Computed values

[DFT-LDA] rhombohedral Sb2S2Se (R-3m), biaxially strained by -0.75% in the (0001) plane (remark: doubtful: it relaxed to a cell whose proportions differ from the given one's by over 8%; without LO-TO splitting): highest Γ-point phonon frequency = 283 1/cm
[DFT (PBEsol)] monoclinic ZnHg2STe2 (Cm): minimum optical phonon frequency ω_min at the Γ point (imaginary modes negative) = 24.19 1/cm
[LC-ωPBE] rock-salt BaO (Fm-3m), at 0.5 GPa: computed smallest valence-to-conduction band gap at the same k-point = 8.465 eV; vs measured: BaO (NaCl type, Fm-3m) at ambient pressure: smallest direct gap 3.98 eV (single crystal, 2 K, direct gap at X point)
[rVV10] monoclinic GaSb3Se3Te3 (Pm) (remark: without LO-TO splitting): highest Γ-point phonon frequency = 186 1/cm
[SevenNet-0 (machine-learned potential)] monoclinic AlAgSe2O8 (C2/m): minimum optical phonon frequency ω_min at the Γ point (imaginary modes negative) = 29.32 1/cm
[OFR2] tetragonal Sn2Mo (I4/mcm): DOS near EF (about ±0.2 eV) = 0.453 states/eV per atom
[r2SCAN meta-GGA] orthorhombic Tl2BaSe4 (Cccm): minimum optical phonon frequency ω_min at the Γ point (imaginary modes negative) = 28.54 1/cm
[HSE06 hybrid DFT] tetragonal Cu2SrBaS2F2 (P4mm), shear strain of +2.4% between the [110] and [001] directions: computed band-gap energy = 2.90 eV
[HSE06 hybrid DFT] MgCd2Se3 (Cmc21), +2% biaxial strain in the (001) plane, other dimensions held: avg. NN distance rNN = 2.640 Å, shortest Cd–neighbor distance in the first coordination shell = 2.691 Å, longest Cd bond length in the first coordination shell = 2.697 Å
[DFT (PBEsol)] NaAuBaSe2 (P2/c), on the lattice of NaAuPbSe2: minimum optical phonon frequency ω_min at the Γ point (imaginary modes negative) = 35.91 1/cm, average high-frequency dielectric constant = 6.307, static refractive index n(0) averaged over directions = 2.511
[DFT (PBEsol)] rhombohedral RhAcH6 (R-3m), biaxially strained by -1% in the (0001) plane (remark: without LO-TO splitting): highest Γ-point phonon frequency = 1951 1/cm
[PET-MAD-S 1.6 (machine-learned potential)] tetragonal TlAlF4 (thallium tetrafluoroaluminate) (P4/mmm) (remark: without LO-TO splitting): highest Γ-point phonon frequency = 641 1/cm
[DFT (PBEsol)] hexagonal close-packed titanium, biaxially strained by -1.2% in the (10-10) plane: V/N = 16.5 Å^3/atom; vs measured: unstrained Ti (P63/mmc): volume 17.66 Å³/atom (diffraction)
[rVV10] orthorhombic Pb2SO (Pmc2_1): ΔEf = -0.82 eV/atom
[PET-MAD-S 1.6 (machine-learned potential)] CsRhTe2 (R-3m): V/N = 31.0 Å^3/atom
[DFT (PBEsol)] YMn2Cu (R3m): theoretical density = 6.790 g/cm^3, avg. NN distance rNN = 2.444 Å, c-axis lattice parameter = 15.10 Å, average nearest-neighbor distance at the 6-coordinate Cu site = 2.439 Å
[SevenNet-l3i5 (machine-learned potential)] trigonal Sn2HfBa3O9 (P-3m1): GH = 92.21 GPa, Hill-averaged Young's modulus = 228.8 GPa, elastic modulus C11 = 268.9 GPa, elastic modulus C12 = 85.30 GPa, elastic modulus C13 = 86.58 GPa, elastic modulus C33 = 268.9 GPa
[DFT (PBEsol)] tetragonal SnNiAg2 (P4/mmm): elastic modulus C13 = 97.30 GPa, elastic modulus C33 = 160.8 GPa, elastic modulus C44 = 37.99 GPa, direction-averaged ωp = 6.547 eV, ωp (basal plane) = 6.844 eV, ħω_p,c = 5.908 eV
[r2SCAN meta-GGA] monoclinic AlAsO4 (aluminium arsenate) (P2/c) (remark: without LO-TO splitting): highest Γ-point phonon frequency = 842 1/cm
[r2SCAN meta-GGA] tetragonal RhFe2Ta (I4/mmm), lattice fixed to that of CrFe2Rh: computed band-gap energy = 0.00 eV
[r2SCAN+D4] orthorhombic Hg3K3Rb3Te2Se (Imm2) (remark: doubtful): electron effective mass m* = 0.46 m_0
[MACE-MPA-0 (machine-learned potential)] orthorhombic ordered Sn0.5Ge0.5O2 (Pmmm) (remark: without LO-TO splitting): highest Γ-point phonon frequency = 802 1/cm
[PET-OMat-S (machine-learned potential)] trigonal SrLi2S2 (P-3m1): bulk elastic modulus = 44 GPa
[DFT (PBEsol)] monoclinic GaCuAg2F6 (C2/m): ΔEf = -1.62 eV/atom
[DFT (PBEsol)] tetragonal Cu3Nb (P4/mmm): DOS near EF (about ±0.2 eV) = 0.530 states/eV per atom, average vF = 5.243 10⁵ m/s, GH = 60.70 GPa, Hill-averaged Young's modulus = 162.7 GPa, elastic modulus C11 = 256.2 GPa, elastic modulus C12 = 112.4 GPa
[HSE06 hybrid DFT] triclinic ZnMgSi2Sb3P (P1), +1.6% [001] uniaxial strain: computed band-gap energy = 1.28 eV
[AM05] rhombohedral RuPdF6 (R-3): computed band-gap energy = 0.00 eV
[HSE06 hybrid DFT] In7P2As3Sb2 (R3m), -1.5% uniaxial strain along [1-100]: computed band-gap energy = 0.00 eV
[HSE06 hybrid DFT] monoclinic Cd2Pb4S3Se3 (C2/m), +2.25% [010] uniaxial strain: longest Pb bond length in the first coordination shell = 3.147 Å, average lateral strain = -0.660 %
[DFT (PBEsol)] rhombohedral AgSc3Y2Se8 (R3m): minimum optical phonon frequency ω_min at the Γ point (imaginary modes negative) = 50.44 1/cm
[DFT (PBEsol)] HfZrVN2 (R3m), on the lattice of HfZrNbN2: basal-plane ρe-ph at room temperature = 63.21 μΩ·cm, c-axis electron-phonon resistivity at room temperature = 26.36 μΩ·cm, electron-phonon coupling parameter = 0.582, mean free path of electrons at room temperature = 3.298 nm
[AM05] tetragonal Li2NaCsTe2 (P4mm): V/N = 32.5 Å^3/atom